First-principles data

Formula & Space group & Case & Method & Remark & Result & experimental value \\
\hline
Al5Ru6Mo(001) surface & No. 71 & slab thickness = 12.7 Å & HISS & - & calculated band gap 0.00 eV & - \\
Al2CuNiLa(100) surface & No. 129 & slab thickness = 10.6 Å & WC & - & density of states within about 0.2 eV of the Fermi level 0.818 states/eV per atom & - \\
scandium monosilicide & No. 62 & - & HSE06 hybrid DFT & - & density of states within about 0.4 eV of the Fermi level 0.356 states/eV per atom & - \\
Pt4BaSi4 & - & (100)-oriented slab, ~13 Å thick, indexed on the ordered crystal's axes, outermost Pt replaced by Pd & r2SCAN meta-GGA & - & work function 3.96 eV & - \\
AuBa(100) surface & No. 62 & slab thickness = 12.4 Å & rMS-RPBEl & doubtful: it includes the strain energy of another functional's geometry & surface energy 0.47 J/m2 & - \\
TaIrCoAl & P4mm & - & AM05 & - & density of states within about 0.4 eV of the Fermi level 0.642 states/eV per atom & - \\
RuZr2Sr3O9 & No. 123 & - & DFT (PBEsol) & doubtful & largest spin moment on one atom 1.102 μB & - \\
AlNi4Ge & No. 26 & point defect In_Al, 1/4 substitution & DFT (PBEsol) & - & density of states within about 0.4 eV of the Fermi level 0.548 states/eV per atom & - \\
HfBa6O8 & No. 225 & point defect Ar_i^0, relative to the pure elements, supercell of 30 atoms & r2SCAN meta-GGA & - & defect formation energy 0.19 eV & - \\
Pd2BaGe(11-20) surface & No. 194 & slab thickness = 10.9 Å & HSE06 hybrid DFT & - & work function 3.14 eV & - \\
SnPb2SSe2 & No. 44 & - & PET-OMAD-S (machine-learned potential) & - & bulk modulus 51 GPa & - \\
Sb2SeTe2 & No. 2 & two-dimensional crystal, 1 layer thick & HSE06+D3 & - & calculated smallest direct gap 1.172 eV & bulk Sb2SeTe2 (alloy, R-3m): band gap 0.38 eV (4.2 K, infrared transmission) \\
C-type erbium disilicate(110) surface & - & slab thickness = 5.3 Å & HSE06 hybrid DFT & - & net moment 0.55 μB/atom & - \\
RuRh4Pt4 & I4/mmm & (100) surface, 8.2 Å film & HSE06 hybrid DFT & - & calculated band gap 0.00 eV & - \\
Cu2Pt3(0001) surface & No. 166 & slab thickness = 10.8 Å & HSE06 hybrid DFT & - & calculated band gap 0.00 eV & - \\
FeCoNi3 & R3m & (11-20) surface, 4.9 Å film & MEAM (force field) & - & surface energy 2.08 J/m2 & - \\